Calculated properties

Si2CGe (Pm)
functional: GFN1-xTB (tight binding)
density of states within about 0.2 eV of the Fermi level: 0.056 states/eV per atom

ZrSeTe (R3m)
functional: optB88-vdW
energy of formation: -1.03 eV/atom

CaBr<sub>2</sub>, two-dimensional crystal
functional: SevenNet-0 (machine-learned potential)
mean in-plane Young's modulus of the sheet: 17.17 N/m

cubic GaSb (F-43m), with the lattice vectors of InSb
functional: RPBE+D3
remark: doubtful
longitudinal speed of sound in a polycrystal: 3.176 km/s
transverse speed of sound in a polycrystal: 2.218 km/s
elastic Debye temperature: 218.0 K
measured: unstrained GaSb (cubic, F-43m): Debye temperature = 269 K (300 K)

cubic ScNi<sub>3</sub> (Pm-3m), with the lattice vectors of ScPd<sub>3</sub>
functional: PET-OMat-S (machine-learned potential)
longitudinal speed of sound in a polycrystal: 3.693 km/s
transverse speed of sound in a polycrystal: 2.407 km/s
elastic Debye temperature: 311.2 K

monoclinic ordered WS<sub>1.75</sub>Te<sub>0.25</sub> (Cm), ε_[100] = -1.6%, uniaxial
functional: HSE06@PBE
calculated band gap: 1.35 eV

trigonal ordered GaTe<sub>0.5</sub>Se<sub>0.5</sub> (P3m1), ε<sub>biax</sub> = -1.6% in the (0001) plane
functional: PBE+D3(BJ)
volume: 26.6 Å³/atom

NiSi2 (Fm-3m)
functional: DFT (LDA)
lowest optical phonon at the zone centre (negative if imaginary): 314.6 cm⁻¹

cubic Co<sub>3</sub>N<sub>4</sub> (Fd-3m)
functional: DFT-PBEsol
volume: 8.5 Å³/atom

rhombohedral CuNbO<sub>3</sub> (R-3)
functional: DFT-PBEsol
energy of formation: -1.93 eV/atom

rhombohedral ordered LiCl<sub>0.5</sub>Br<sub>0.5</sub> (R-3m)
functional: DFT (LDA)
shear modulus (Hill average): 23.99 GPa
Young's modulus (Hill average): 59.07 GPa
elastic constant C11: 69.24 GPa
elastic constant C12: 21.10 GPa
elastic constant C13: 19.96 GPa

wurtzite ZnO (P63mc), +1% uniaxial strain along [11-20]
functional: DFT-PBE
volume: 12.4 Å³/atom
measured: unstrained ZnO (P63mc): volume = 11.90 Å³/atom (293 K, diffraction)

orthorhombic ordered AlP<sub>0.25</sub>Sb<sub>0.75</sub> (Pmm2), ε<sub>biax</sub> = +1% in the (001) plane
functional: revPBE+D3
calculated band gap: 0.70 eV

cubic CaSnO<sub>3</sub> (Pm-3m), with the lattice vectors of CaTiO<sub>3</sub>
functional: hybrid DFT (HSE06)
calculated band gap: 5.03 eV
measured: unstrained CaSnO3 (orthorhombic perovskite, Pnma): band gap = 4.4 eV

hexagonal TaSi<sub>2</sub>
functional: DFT-PBE
bulk modulus: 185 GPa
measured: bulk modulus = 192.5 GPa (295 K, resonant ultrasound spectroscopy)

trigonal ScTa (P-3m1), with the lattice vectors of TiTa
functional: DFT-PBEsol
density of states within about 0.2 eV of the Fermi level: 1.046 states/eV per atom
mean Fermi velocity: 2.585 10⁵ m/s